First-principles data

We ran r2SCAN+rVV10 on TiCu2Cs2Se4 [P4_2/mcm] and found that its volume is 26.8 Å^3/atom. In experiments on it, the volume is 27.08 Å³/atom (153 K, diffraction). We ran DFT (r2SCAN) on K2CuVS4 [Fddd] and found that its net magnetic moment μ is 0.00 μ_B/atom.